Computed values

Ba2Y2Si2O (I4/mmm) was studied in rMS-RPBEl, where its cell volume per atom equals 28.0 A^3/atom. Within DFT-PBEsol, trigonal Al2In4N3Sb3 (P3m1) is found to have a cell volume per atom of 20.2 A^3/atom. triclinic C18H10F2N2O4 (P-1) (pressure: 2 GPa) was studied in DFT (LDA), where its cell volume per atom equals 8.5 A^3/atom. Experimentally, C18H10F2N2O4 (P-1) at ambient pressure has a volume of 10.92 Å³/atom (293 K, diffraction). Within MACE-MPA-0 (machine-learned potential), trigonal RhBaTeO6 (P312) is found to have a cell volume per atom of 16.0 A^3/atom. cubic RhIrCr6 (Pm-3) was studied in PET-OMat-S (machine-learned potential), where its cell volume per atom equals 12.5 A^3/atom. Within MEAM (force field), monoclinic MnFe2 (C2/m) (uniaxially strained by +3% along [010]) is found to have a cell volume per atom of 12.1 A^3/atom. HgTe (F-43m) was studied in DFT (LDA), where its cell volume per atom equals 33.6 A^3/atom. In experiments on it, the volume is 33.70 Å³/atom (diffraction). Within DFT (r2SCAN), orthorhombic Sn2PdSr (Pnma) is found to have a cell volume per atom of 25.1 A^3/atom. Within GFN1-xTB (tight binding), monoclinic ordered PbS0.2Se0.8 (C2/m) is found to have a cell volume per atom of 25.4 A^3/atom. cubic ScSb (P2_13) was studied in DFT-PBEsol, where its cell volume per atom equals 22.8 A^3/atom. Experiment gives ScSb (Fm-3m) a volume of 25.14 Å³/atom (diffraction). rhombohedral Sc2SbS (R-3m) was studied in DFT (r2SCAN), where its cell volume per atom equals 21.3 A^3/atom. Within MACE-MPA-0 (machine-learned potential), LaNi2Si2N (P4/mmm) is found to have a cell volume per atom of 14.1 A^3/atom. Within DFT-PBEsol, tetragonal MnAu4Te4 (I-42m) is found to have a cell volume per atom of 26.5 A^3/atom. double perovskite YbNaCs2Cl6 ((001) plane strained biaxially by -2.4%) was studied in hybrid DFT (HSE06), where its cell volume per atom equals 30.0 A^3/atom. Within HISS, hexagonal In3LuC3 (P6_3/mmc) is found to have a cell volume per atom of 15.6 A^3/atom. cubic TiMg6O8 (Fm-3m) (uniaxially strained by +2% along [001]) was studied in CAM-B3LYP, where its cell volume per atom equals 10.0 A^3/atom. Pt3Pb3STe5 (Cm) was studied in DFT-PBEsol, where its cell volume per atom equals 27.7 A^3/atom. Within MACE-MPA-0 (machine-learned potential), trigonal Al4Fe3Mn2 (P-3m1) (pressure: 8 GPa) is found to have a cell volume per atom of 11.7 A^3/atom. monoclinic InAlB8P6Sb4 (Pm) (uniaxially strained by -2% along [010]) was studied in PET-OMat-S (machine-learned potential), where its cell volume per atom equals 16.3 A^3/atom. Within PET-OMat-S (machine-learned potential), tetragonal NiPtGeSi (P4mm) is found to have a cell volume per atom of 14.2 A^3/atom. tetragonal Mg2Hg2S3Te (P4mm) was studied in DFT (r2SCAN), where its cell volume per atom equals 22.8 A^3/atom. Within DFT-PBEsol, tetragonal NbYO4 (pressure: 2 GPa) is found to have a cell volume per atom of 11.9 A^3/atom. In experiments on NbYO4 (C2/c) at ambient pressure, the volume is 12.36 Å³/atom (diffraction). Within DFT-PBEsol, orthorhombic CdHg4Se4Te (Imm2) is found to have a cell volume per atom of 30.0 A^3/atom. Within hybrid DFT (HSE06), tetragonal AlCu4Sc5 (P4/mmm) (uniaxially strained by +4.5% along [100]) is found to have a cell volume per atom of 18.1 A^3/atom.